DFT results

formula, symmetry, case, method, volume [Å³/atom], expt.
Tm4Fe3Sb8, I222, -, GGA-PBE, 23, -
4H-Ge, -, +2% isotropic strain within the (0001) plane, PET-OMat-S (machine-learned potential), 25, unstrained Ge (Fd-3m): volume 22.63 Å³/atom (diffraction)